Simulation summary

Task: estimate the SevenNet-l3i5 (machine-learned potential) result for trigonal C$_{2}$NTi$_{3}$ (No. 164) (uniaxial [1$\bar{1}$00] strain of +2.4%).
Answer: strain energy 6.976 meV/atom and applied uniaxial stress (σ > 0 for tension) 9.210 GPa

Task: estimate the PBEsol result for PbRuTeO6 (P312) (at 2.5 GPa) (remark: without LO-TO splitting).
Answer: highest Γ-point phonon frequency 640 cm-1

Task: estimate the HSE06 result for rhombohedral CaPbTe$_{2}$ (No. 166).
Answer: calculated minimum direct band gap 2.039 eV

Task: estimate the LDA+U+SOC result for orthorhombic Ni$_{4}$SnY (No. 65).
Answer: D(E) averaged from about 0.2 eV below to about 0.2 eV above E$_{F}$ 0.761 states/eV per atom

Q: What does PBEsol give for cubic AlIrNbTi (No. 216) (remark: not the ground state)?
A: The net spin moment is 0.50 Bohr magnetons per atom.

Q: What does rev-vdW-DF2 give for monoclinic Au$_{3}$Cu$_{2}$ (No. 12) (remark: doubtful: it includes the strain energy of another functional's geometry)?
A: The E$_{form}$ is -0.03 eV per atom.

Task: estimate the PET-OMAD-S (machine-learned potential) result for cubic PtTi$_{3}$ (No. 223) (+1% isotropic strain within the (111) plane).
Answer: atomic volume 15.6 Å^3/atom
When unstrained PtTi3 (Pm-3n) is measured, the volume is 15.91 Å³/atom (diffraction).

Task: estimate the PBEsol result for monoclinic CsSe$_{4}$TeTl (No. 8) (remark: without LO-TO splitting).
Answer: highest Γ-point phonon frequency 238 cm-1

Q: What does PET-OMat-S (machine-learned potential) give for tetragonal AuRh$_{2}$Zr (No. 123) (lattice fixed to that of ZrRh$_{2}$Cu)?
A: The lowest zone-center optical phonon frequency (negative if imaginary) is 147.6 cm-1.

Q: What does MACE-MPA-0+D3(BJ) (machine-learned potential) give for β-copper(I) tetraiodomercurate(II) (uniaxial [001] strain of +3%)?
A: The atomic volume is 32.4 Å^3/atom.
In experiments on unstrained Cu2HgI4 (I-42m), the volume is 32.45 Å³/atom (diffraction).

Q: What does r2SCAN give for CsAuCdTe2 (Cmme)?
A: The atomic volume is 37.4 Å^3/atom.

Q: What does r2SCAN give for hexagonal As$_{5}$Mo$_{6}$P (No. 189)?
A: The atomic volume is 15.9 Å^3/atom.

Q: What does r2SCAN+D3(BJ) give for rhombohedral As$_{2}$Fr$_{4}$Zn (No. 166)?
A: The atomic volume is 46.9 Å^3/atom.

Task: estimate the HSE06 result for chalcopyrite copper aluminum diselenide (No. 122) (ε = +2.25% along [110], all other strain components zero).
Answer: lowest zone-center optical phonon frequency (negative if imaginary) 62.53 cm-1

Q: What does PBEsol give for trigonal CsI$_{3}$K$_{2}$ (No. 164)?
A: The E$_{form}$ is -1.64 eV per atom.

Task: estimate the SG4 result for CaYAgS3 (C2/m).
Answer: calculated bandgap energy 0.50 eV